Computed values

LaKI$_{4}$ (space group P4/mmm) by BEEF-vdW => V/N 45.2 Å3/atom
ZnZrMg (space group P4/nmm) by hybrid DFT (HSE06) => V/N 19.8 Å3/atom
PdPt$_{3}$S$_{8}$ (space group R$\bar{3}$m) by r2SCAN+D3(BJ) => V/N 19.6 Å3/atom
SrCuSe2 (space group Cmcm), +1.2% biaxial strain in the (001) plane by DFT (r2SCAN) => V/N 26.7 Å3/atom
Mg2SnSiAs4 (space group I-4), +1% biaxial strain in the (100) plane by hybrid DFT (HSE06) => V/N 25.6 Å3/atom
TiMoCSi (space group R3m) by DFT (r2SCAN) => V/N 13.1 Å3/atom
Ir$_{2}$Ni$_{2}$GeSi (space group P4/mmm) by MACE-MPA-0 (machine-learned potential) => V/N 14.5 Å3/atom
elemental manganese (space group P6$_{3}$/mmc), external pressure of 15 GPa by MEAM (force field) => V/N 11.4 Å3/atom; vs measured: Mn (I-43m) at ambient pressure: volume = 12.20 Å³/atom (diffraction)
TaW3S4Se4 (space group Imm2), -1.6% biaxial strain in the (010) plane by r2SCAN+D3(BJ) => V/N 19.1 Å3/atom
CdSrBa$_{2}$Te$_{4}$ (space group Cmmm) by PET-OMat-S (machine-learned potential) => V/N 40.3 Å3/atom
Au2SiS2Se (space group Imm2) by DFT (r2SCAN) (remark: doubtful: it relaxed to a cell whose proportions differ from the given one's by over 8%) => V/N 22.8 Å3/atom
2H-TaS2 (space group P63/mmc), -1.2% uniaxial strain along [1-100] by HSE06+D3(BJ) => V/N 17.8 Å3/atom; vs measured: unstrained TaS2 (P63/mmc): volume = 19.18 Å³/atom (diffraction)
CaFeAuSi2 (space group I-4m2) by DFT-PBEsol (remark: not the ground state) => V/N 16.7 Å3/atom
Ga$_{3}$Co$_{4}$V (space group Cmcm), external pressure of 2.5 GPa by SevenNet-0 (machine-learned potential) => V/N 11.8 Å3/atom
Hf2NbSe2Te4 (space group P3m1), +1.5% biaxial strain in the (0001) plane by r2SCAN+D3(BJ) => V/N 28.0 Å3/atom
Mg2Mo4NiRh5 (space group I4/mmm), +1% biaxial strain in the (001) plane by DFT-PBEsol => V/N 14.4 Å3/atom
SnBr2 (space group P-3m1) by rev-vdW-DF2 => V/N 34.0 Å3/atom
C$_{8}$H$_{4}$Cl$_{2}$N$_{2}$ (space group C2/c), external pressure of 4 GPa by r2SCAN+D3(BJ) => V/N 10.0 Å3/atom; vs measured: C8H4Cl2N2 (C2/c) at ambient pressure: volume = 12.25 Å³/atom (120 K, diffraction)
Lu$_{2}$OS$_{2}$ (space group P2$_{1}$/c), external pressure of 10 GPa by PET-MAD-S 1.6 (machine-learned potential) => V/N 16.6 Å3/atom
Ga$_{3}$In$_{2}$As$_{3}$Sb$_{2}$ (space group R3m) by PET-OMAD-S (machine-learned potential) => V/N 27.3 Å3/atom
Sn$_{3}$Si$_{2}$ (space group R$\bar{3}$m), +1% isotropic strain within the (0001) plane by GFN1-xTB (tight binding) => V/N 29.0 Å3/atom
WC$_{2}$ (space group R$\bar{3}$m) by hybrid DFT (HSE06) => V/N 8.4 Å3/atom
silicon chloride trifluoride (space group Cmc2$_{1}$), external pressure of 3 GPa by rVV10 => V/N 14.9 Å3/atom
InZr$_{4}$SiC$_{2}$ (space group P$\bar{6}$m2) by SevenNet-l3i5 (machine-learned potential) => V/N 17.5 Å3/atom